Calculated properties

Crystal; Space group; Case; Theory; Remark; Result; experimental value
BiAuRbCs; Ama2, #40; -; r2SCAN meta-GGA; doubtful; total (electronic + ionic) dielectric constant 12.2; -
Sc2HfTaO; P4/mmm; -; HSE06 hybrid DFT; doubtful: it includes the strain energy of another functional's geometry; formation energy per atom -1.07 eV per atom; -
W5Ta3; Cmmm, #65; -; DFT (PBEsol); -; formation energy per atom -0.10 eV per atom; -
ZnMgS2; P3m1, #156; +2% uniaxial strain along [1-100]; r2SCAN meta-GGA; -; mean atomic volume 21.3 Å³ per atom; -
Au2Sc2Sr3O5Se2; I4/mmm, #139; -; MACE-MPA-0 (machine-learned potential); -; lowest Γ-point phonon frequency excluding acoustic modes (imaginary reported as negative) -69.40 cm-1; -
Rh3IrCr4; I4/mmm, #139; -; HSE06 hybrid DFT; -; calculated electronic band gap 0.00 eV; -
BiZnTi; I4/mmm, #139; +1.8% shear strain between [110] and [001]; HSE06 hybrid DFT; -; lowest Γ-point phonon frequency excluding acoustic modes (imaginary reported as negative) 67.37 cm-1; -
Zn2SnMg2Te5; Imm2, #44; -; r2SCAN meta-GGA; without LO-TO splitting; highest optical phonon frequency at Γ 276 cm-1; -
Zn4MnZr; F-43m, #216; -; r2SCAN+rVV10; -; mean atomic volume 14.9 Å³ per atom; -
TaRu3AlZn; I4/mmm; -; r2SCAN+SOC; -; formation energy per atom -0.48 eV per atom; -
IrCrTa2; P4/mmm, #123; -2.4% biaxial strain in the (001) plane; DFT-LDA; -; "electronic DOS in a window of about ±0.2 eV centered on the Fermi energy 0.609 states/eV per atom; avg. Fermi velocity vF 3.779 10⁵ m/s; strain energy 12.41 meV/atom; average in-plane stress (tensile positive) -6.103 GPa"; -
CuNiScLa; Amm2, #38; -; HSE06 hybrid DFT; -; calculated electronic band gap 0.00 eV; -
ScHOSe; P21/m, #11; -; GW (G₀W₀@r2SCAN); -; calculated minimum direct band gap 3.531 eV; -
TiGe; Imm2, #44; on the lattice of SnGe; r2SCAN meta-GGA; without LO-TO splitting; highest optical phonon frequency at Γ 327 cm-1; -
PtAuBi3; P21/m; -; r2SCAN meta-GGA; -; lowest Γ-point phonon frequency excluding acoustic modes (imaginary reported as negative) 26.26 cm-1; -
AuBe2; Fd-3m, #227; on the lattice of Be2Cu; DFT (PBEsol); -; "electronic DOS in a window of about ±0.2 eV centered on the Fermi energy 0.108 states/eV per atom; direction-averaged Drude plasma frequency 6.463 eV; ρ × λ (directional average) 13.62 10⁻¹⁶ Ω m²"; -
β-cobalt pyroarsenate; -; at 10 GPa; r2SCAN meta-GGA; -; mean atomic volume 11.0 Å³ per atom; Co2As2O7 (P-1) at ambient pressure: volume = 11.81 Å³/atom (295 K, diffraction)
ruthenium(III) oxide (Ru2O3); R-3c, #167; -; DFT (PBEsol); -; lowest Γ-point phonon frequency excluding acoustic modes (imaginary reported as negative) 94.75 cm-1; -
MgCu2GeSe4; I-42m; -; rSCAN; doubtful: it includes the strain energy of another functional's geometry; formation energy per atom -0.58 eV per atom; -
CdCaBaAs2; Cmc21, #36; -; M11; -; calculated minimum direct band gap 5.570 eV; -
Al7AgLa2; P4mm, #99; -; r2SCAN meta-GGA; -; "phonon-induced electrical resistivity parallel to the basal plane at room temperature 36.95 micro-ohm cm; c-axis resistivity due to electron-phonon scattering at room temperature 70.43 micro-ohm cm; electron-phonon interaction constant lambda 0.227; 300 K electron mean free path 10.48 nm"; -
AgPd3Hf2; P4mm, #99; -; DFT (PBEsol); -; compression modulus 169 GPa; -
Cu3RhHf2; P4mm, #99; at 16 GPa; PET-OMat-S (machine-learned potential); -; lowest Γ-point phonon frequency excluding acoustic modes (imaginary reported as negative) 85.89 cm-1; -
W3V2N5; P-6m2, #187; -; r2SCAN meta-GGA; -; "phonon-induced electrical resistivity parallel to the basal plane at room temperature 22.17 micro-ohm cm; c-axis resistivity due to electron-phonon scattering at room temperature 27.15 micro-ohm cm; electron-phonon interaction constant lambda 0.659; 300 K electron mean free path 4.253 nm"; -
Zn3MnZr2; R-3m, #166; -; DFT (PBEsol); -; "unit-cell edge length a 5.095 Å; cell parameter along the c axis 12.61 Å; mass density 7.617 g cm⁻³; average nearest-neighbor distance 2.691 Å"; -
TiAgCuSn; F-43m; -; vdW-DF2; -; lowest Γ-point phonon frequency excluding acoustic modes (imaginary reported as negative) 94.05 cm-1; -
Mg3CdS4; P-43m; -1.5% uniaxial strain along [001]; PET-OMAD-S (machine-learned potential); -; "directionally averaged lattice thermal conductivity κL at room temperature 8.421 W/mK; 300 K lattice thermal conductivity (LTC) transverse to the c axis 8.409 W/mK; lattice thermal conductivity in the c direction at room temperature 8.447 W/mK; average lattice thermal conductivity of the isotopically pure crystal at room temperature 8.644 W/mK"; -
TlSeO3F; P21/m, #11; -; SevenNet-l3i5 (machine-learned potential); -; highest zone-center phonon frequency of the computed cell 763.4 cm-1; -
BaSbAs; P21/m, #11; -; r2SCAN+SOC; -; formation energy per atom -0.95 eV per atom; -
PdScSi; Pnma, #62; -; DFT (PBEsol); -; compression modulus 138 GPa; -
PbTa2; I4/mmm, #139; -1.2% biaxial strain in the (110) plane; TM; -; mean atomic volume 19.2 Å³ per atom; -
K4CsF5; C2/m, #12; -; r2SCAN meta-GGA; -; formation energy per atom -2.89 eV per atom; -